Computed values

Calculations on GaAlP2 (P-4m2) with PET-MAD-S 1.6 (machine-learned potential) yield a V/N of 20.4 Å³/atom. Calculations on Ba2ZrSnO6 (P4/mmm) with DFT (PBE) yield a computed lowest direct band-gap energy E_dir of 2.458 eV. Measurements on BaZr0.5Sn0.5O3 (alloy, Pm-3m) find a band gap of 4.2 eV (UV-vis diffuse reflectance at room temperature). Calculations on a 2D form of ReMoS4 with r2SCAN meta-GGA yield an enthalpy of formation of -0.65 eV atom⁻¹. With r2SCAN meta-GGA, we obtain for cubic Mg3P (#221) a bulk modulus K of 54 GPa. Calculations on wurtzite GaAs (P63mc) (at 2 GPa) with WC yield a V/N of 22.4 Å³/atom. Experiment gives GaAs (F-43m) at ambient pressure a volume of 22.59 Å³/atom (diffraction). Calculations on SrTiO3 (R3m) with MACE-MPA-0 (machine-learned potential) yield a relative energy E_rel (reference: Pm-3m structure) of -1.83 meV atom⁻¹. With DFT (PBE), we obtain for rhombohedral ordered Ge0.2Si0.8 (#160) (+2% [0001] uniaxial strain) a mean ε_trans of -0.301 %. Calculations on Ta4CrC5 (R-3m) with WC yield a net spin moment of 0.18 μB/atom. Calculations on rhombohedral ordered In0.75Ga0.25Sb0.5As0.5 (#160) with DFT (PBE) yield a V/N of 31.5 Å³/atom. Calculations on cubic Cu3Mn (#221) with MACE-MPA-0 (machine-learned potential) (remark: not the ground state) yield a V/N of 12.7 Å³/atom. Calculations on monoclinic NiCoW2Si8 (#10) with PET-OMat-S (machine-learned potential) yield a V/N of 14.4 Å³/atom. With DFT (PBE), we obtain for tetragonal MnCu2SiTe4 (#121) (P = 4 GPa) a mean density of states in a window of roughly ±0.2 eV centred on EF of 0.165 states/eV per atom, a spin polarization ratio near the Fermi energy of -0.07 % and a largest local magnetic moment (spin contribution) of 3.900 μ_B. Calculations on tetragonal ordered InTe0.6S0.4 (#139) with DFT (PBEsol) yield a V/N of 26.6 Å³/atom. Calculations on rhombohedral Ga2InP3 (#146) (P = 3 GPa) with DFT (PBE) yield a computed bandgap of 0.98 eV. With rev-vdW-DF2, we obtain for CdSnO2 (P4mm) an enthalpy of formation of -1.12 eV atom⁻¹. Calculations on monoclinic ordered Ba0.5Sr0.5TiO3 (#8) (ε_biax = -2% in the (001) plane) with DFT (PBEsol) yield an energy difference ΔE with respect to the unstrained lattice of 6.639 meV atom⁻¹ and an average in-plane normal stress (+ tensile, − compressive) of -5.184 GPa. With r2SCAN+rVV10, we obtain for hexagonal ReNbS2Se2 (#187) (ε_biax = -1.5% in the (0001) plane) a mean density of states in a window of roughly ±0.2 eV centred on EF of 0.708 states/eV per atom. With DFT (PBEsol), we obtain for a sheet of WSSe (-1.5% biaxial strain in its plane) (remark: doubtful) an IP of 5.77 eV. With DFT (PBEsol), we obtain for trigonal ordered Mg0.25Zn0.75Se (#156) a bulk modulus K of 60 GPa. Calculations on PbSi2CGe2 (Imm2) (on the lattice of SnSi2CGe2) with DFT (PBEsol) yield a ⟨dNN⟩ of 2.212 angstrom and a mean distance d_avg of the 2 nearest atoms from the Pb site of 2.324 angstrom. Calculations on tetragonal TiCu2Cs2Se4 (#132) (ε_biax = -3% in the (001) plane) with HSE06 hybrid DFT yield a computed bandgap of 2.03 eV. With HSE06@PBE, we obtain for cubic YBO3 (#221) a computed bandgap of 4.66 eV. Calculations on CdAg6Cl8 (Fm-3m) with PET-OMat-S (machine-learned potential) yield a bulk modulus K of 34 GPa. With r2SCAN+D3(BJ), we obtain for monoclinic ZrSe3 (#11) (+1.5% [100] uniaxial strain, lateral dimensions fixed) an energy difference ΔE with respect to the unstrained lattice of 1.448 meV atom⁻¹ and a tension-positive uniaxial stress of 1.351 GPa. Calculations on trigonal AlPAs2 (#164) with rVV10 yield an enthalpy of formation of -0.04 eV atom⁻¹. With DFT (PBEsol), we obtain for trigonal HgS (#152) a mean density of states in a window of roughly ±0.2 eV centred on EF of 0.369 states/eV per atom. With PBE+D3(BJ), we obtain for trigonal SbGaAs2 (#156) a mean density of states in a window of roughly ±0.2 eV centred on EF of 0.167 states/eV per atom and an average vF of 5.615 10⁵ m/s. With DFT (PBE), we obtain for HfGeSi4N8 (Pm) (-1.2% biaxial strain in the (001) plane) a CBM effective mass of 1.38 m_e. With r2SCAN meta-GGA, we obtain for cubic Ir2La (#227) a computed bandgap of 0.00 eV. In experiments on Ir2La (Fd-3m), the band gap is 0 eV (a metal, no gap). Calculations on orthorhombic NbIr2RuO8 (#35) with PBE+U yield a net spin moment of 0.05 μB/atom. With DFT (PBEsol), we obtain for dolomite CaMgC2O6 (R-3) (-1.2% biaxial strain in the (0001) plane) a static dielectric constant of 7.8. Measurements on unstrained CaMgC2O6 (dolomite, R-3) find a static permittivity of 6.8 (mean value for natural mineral). With r2SCAN+D3(BJ), we obtain for rhombohedral Al2Zr5C3 (#166) (ε_biax = -1.6% in the (11-20) plane) a mean density of states in a window of roughly ±0.2 eV centred on EF of 0.264 states/eV per atom.